First-principles data

With HSE06, we obtain for CaInN (P4/nmm) a computed band gap E_g of 0.0 eV.
Calculations on ZnSO3 (Pnma) with HSE06 yield a computed band gap E_g of 5.4 eV.
Calculations on Sn4SiS6 (Cc) with DD-r²SCANH with spin-orbit coupling yield a computed band gap E_g of 1.8 eV.
With r2SCAN, we obtain for CaScPt2 (P4/mmm) a computed band gap E_g of 0.0 eV.
With r²SCANh, we obtain for CaCN2 (R-3m) a computed band gap E_g of 4.7 eV.
With G0W0 with spin-orbit coupling, we obtain for Sr4Se3S (R-3m) a computed band gap E_g of 3.9 eV.
Calculations on ordered CuGa0.5Al0.5Te2 (I-4) with HSE06 yield a computed band gap E_g of 1.6 eV. Measurements on CuGa0.5Al0.5Te2 (alloy, I-42d) find a band gap of 1.65 eV (film, optical absorption).
With HSE06, we obtain for zinc-blende CoO (F-43m) a computed band gap E_g of 2.4 eV.
With HSE06, we obtain for hafnium tungstate (P213) a computed band gap E_g of 5.5 eV.
Calculations on pyrite-type MgTe2 (Pa-3) with HSE06 yield a computed band gap E_g of 1.9 eV.
With HSE06, we obtain for ordered NaIn0.5Al0.5Te2 (I-42m) a computed band gap E_g of 1.7 eV.
Calculations on Cs2CdSnSe4 (I-42m) with HSE06 yield a computed band gap E_g of 2.7 eV.
Calculations on CuBSeS (Cc) with HSE06 yield a computed band gap E_g of 2.4 eV.
With HSE06, we obtain for triclinic bismuth tantalate a computed band gap E_g of 4.2 eV. In experiments on it, the band gap is 3.06 eV (powder, UV-vis diffuse reflectance).
With PBEsol, we obtain for Sc7Ru2Te2 (Imm2) a computed band gap E_g of 0.0 eV.
With HSE06, we obtain for samarium aluminate (Pnma) (remark: 4f levels left out) a computed band gap E_g of 6.4 eV.